Within rigid-ion Morse (force field), anatase-type stannic oxide is found to have a mean atomic volume of 13.2 Å³/atom. In experiments on SnO2 (P42/mnm), the volume is 11.91 Å³/atom (diffraction). a (101)-oriented dinickel boride surface (I4/mcm) (slab thickness = 8.1 Å) was studied in PBE+rVV10L (remark: doubtful: it includes the strain energy of another functional's geometry), where its surface formation energy equals 2.64 J m⁻². SrCa3Sc2Ru2O12 (R3) was studied in SevenNet-l3i5 (machine-learned potential), where its E_form equals -2.45 eV atom⁻¹. ordered Ge₀.₃₇₅Sn₀.₅Si₀.₁₂₅ (Cm) was studied in PW91, where its near-Fermi-level density of states (DOS, window half-width ≈ 0.4 eV) equals 0.114 states/eV per atom. Within DFT-PBEsol, the (100) surface of TiNbO4 (Cmmm) (6.6 Å film) is found to have an average nearest-neighbor distance ⟨dNN⟩ of 1.896 Å, a slab thickness between the outermost nuclei of 6.220 Å and a minimum interatomic distance of 1.808 Å. a (001)-oriented B31 manganese monophosphide surface (slab thickness = 8.8 Å) was studied in DFT (LDA), where its calculated band gap Eg equals 0.00 eV. Measurements on bulk MnP (Pnma) find a band gap of 0 eV (a metal, no gap). Within PET-OMAD-S (machine-learned potential), Zn at the In position in indium lithium oxide InLiO (P4/mmm) (-1.5% biaxial strain in the (001) plane (indexed on the ordered cell), 1 in 8) is found to have a substitution energy of -0.11 eV. Within PBE+D3(BJ), ordered Bi₄Te₂.₅Se₀.₅ (P2/m) is found to have an average distance from Te to its 3 nearest neighbors of 3.103 Å and an average distance from Se to its 3 nearest neighbors of 3.115 Å. Within DFT-PBE, a (11-20)-oriented ordered Sc₀.₇₅In₀.₂₅N surface (R-3m) (slab thickness = 6.4 Å) is found to have an ionization energy of 3.98 eV. a (010)-oriented Ti₃CN₂ surface (Cmmm) (slab thickness = 6.4 Å) was studied in DFT-PBEsol, where its work function equals 3.42 eV. A neutral vacant H site in rock-salt nickel monohydride (32-atom supercell) was studied in r²SCAN+rVV10, where its near-Fermi-level density of states (DOS, window half-width ≈ 0.4 eV) equals 0.514 states/eV per atom. Within DFT (LDA), a (11-20) slab of magnesium cadmium zinc oxide MgCdZn₂O₄ (P3m1) (slab thickness = 8.3 Å) is found to have a calculated min. direct gap of 1.235 eV. fcc ruthenium metal was studied in MS2, where its near-Fermi-level density of states (DOS, window half-width ≈ 0.2 eV) equals 1.030 states/eV per atom and its ⟨vF⟩ equals 6.995 10⁵ m/s. Within DFT-PBEsol, a (100) slab of W-Ta compound WTa (Cmmm) (slab thickness = 12.8 Å) is found to have a calculated band gap Eg of 0.00 eV. Within DFT-PBEsol, a (10-10) slab of zirconium rhenium silicide ZrReSi (P-62m) (slab thickness = 18.0 Å) is found to have a surface formation energy of 3.01 J m⁻². Within DFT (LDA), Sc substituting for Ti (site 1 of 2) in Ti4Si3Ge (Cmmm) (6.25% Sc) is found to have a near-Fermi-level density of states (DOS, window half-width ≈ 0.4 eV) of 0.599 states/eV per atom. Neutral Ta on the Mo site in niobium molybdenum tantalum sulfide NbMo₂TaS₈ (P-6m2) (relative to the pure elements, supercell of 36 atoms) was studied in MACE-MPA-0 (machine-learned potential) (remark: doubtful: it includes the strain energy of another functional's geometry), where its ΔEf equals -0.62 eV. W₂MoS₃O₆ (Cmmm) was studied in PET-MAD-S 1.6 (machine-learned potential), where its mean atomic volume equals 18.1 Å³/atom. Within SCAN, a neutral vacant Zn site in ordered ZnS₀.₅Se₀.₅ (P-4m2) (biaxial ε∥ = +3% on (001), 32 atoms/cell) (remark: doubtful: the moment doesn't fit the electron count, so bands are partly filled on this k-mesh) is found to have a total magnetic moment per cell of 1.186 μ_B and a maximum atom-resolved spin moment of 0.194 μ_B. a (110)-oriented SrCaPCl surface (P4/mmm) (slab thickness = 9.1 Å) was studied in DFT (r2SCAN), where its average nearest-neighbor distance ⟨dNN⟩ equals 2.879 Å, its slab thickness between the outermost nuclei equals 6.314 Å and its minimum interatomic distance equals 2.878 Å. S at the N position (site 3 of 4) in α-germanium(IV) nitride (substituted fraction x = 1/16) was studied in mBJ, where its total magnetic moment per cell equals 1 μ_B and its maximum atom-resolved spin moment equals 0.340 μ_B. Within MACE-MPA-0 (machine-learned potential), the europium gallium aluminum arsenide EuGaAl₂As (P3m1) (remark: without LO-TO splitting) is found to have a highest-frequency Γ mode without LO–TO splitting of 270 1/cm. Within DFT (LDA), Ti₄C₃N (Pm-3m) is found to have a calculated band gap Eg of 0.00 eV. a (11-20)-oriented In₂NP surface (P3m1) (slab thickness = 5.7 Å) was studied in PBEsol+D3(BJ) (remark: doubtful: it includes the strain energy of another functional's geometry), where its surface formation energy equals 0.99 J m⁻².